Simulation summary

With r2SCAN0, we obtain for Al3As2Sb (space group P3m1) a calculated energy band gap of 2.2 eV.
With DFT-PBEsol, we obtain for CdIr2Sn2 (space group P-3m1) (+1% (0001) biaxial strain) a cell volume per atom of 19 Å^3/atom.
Calculations on WSTe (space group R3m) (at 1.5 GPa) with r2SCAN+D3(BJ) yield a volume change of -2.882 %.
Calculations on SrHfCu4Al2 (space group P-6m2) with DFT (r2SCAN) yield a heat of formation of -0.2 eV/atom.
With hybrid DFT (HSE06), we obtain for InAl4N5 (space group Imm2) an electron band mass of 0.30 m_e.
With HSE06@PBE, we obtain for hexagonal Li3P (space group P63/mmc) (at 9 GPa) a calculated minimum direct energy gap of 2.789 eV.
With WC, we obtain for Fe3N2 (space group I4/mmm) (uniaxially strained by +1.5% along [100]) (remark: not the ground state) a calculated energy band gap of 0.0 eV.
Calculations on CuCdGaS3 (space group Cm) with hybrid DFT (HSE06) yield a calculated minimum direct energy gap of 1.449 eV.
With rVV10, we obtain for ZnN6 (space group P2_1/c) (uniaxially strained by +0.75% along [010]) (remark: without LO-TO splitting) a highest optical phonon frequency at Γ of 2177 cm-1.
In experiments on PbO (P4/nmm) at ambient pressure, the smallest direct gap is 2.84 eV (300 K, optical absorption). Calculations on lead(II) oxide (space group Pnma) (at 1 GPa) with DD-r2SCANH+SOC yield a calculated minimum direct energy gap of 2.822 eV.
With DFT (r2SCAN), we obtain for CrTiSi3C5 (space group P3m1) (+0.5% (0001) biaxial strain) a lowest q = 0 optical phonon frequency ν_opt (minus sign if imaginary) of 91.29 cm-1.
Calculations on Cd5Hg2S6Se (space group Imm2) (-1% uniaxial strain along [100]) with DFT (r2SCAN) (remark: without LO-TO splitting) yield a highest optical phonon frequency at Γ of 289 cm-1.
With PET-OMat-S (machine-learned potential), we obtain for beta-beryllium oxide (-2% (110) biaxial strain) an energy difference ΔE with respect to the unstrained lattice of 8.639 meV per atom and a mean in-plane stress σ_∥ (positive = tensile) of -9.800 GPa.
Calculations on Na2NiZnO4 (space group P2/m) (uniaxially strained by +1.2% along [100]) with r2SCAN+rVV10 yield a calculated energy band gap of 0.0 eV.
With PET-OMat-S (machine-learned potential), we obtain for La2MnO4 (space group I4/mmm) (remark: not the ground state) an incompressibility of 118 GPa.
With DFT (r2SCAN), we obtain for Sr2CaRuO6 (space group I4/m) a lowest q = 0 optical phonon frequency ν_opt (minus sign if imaginary) of -33.93 cm-1.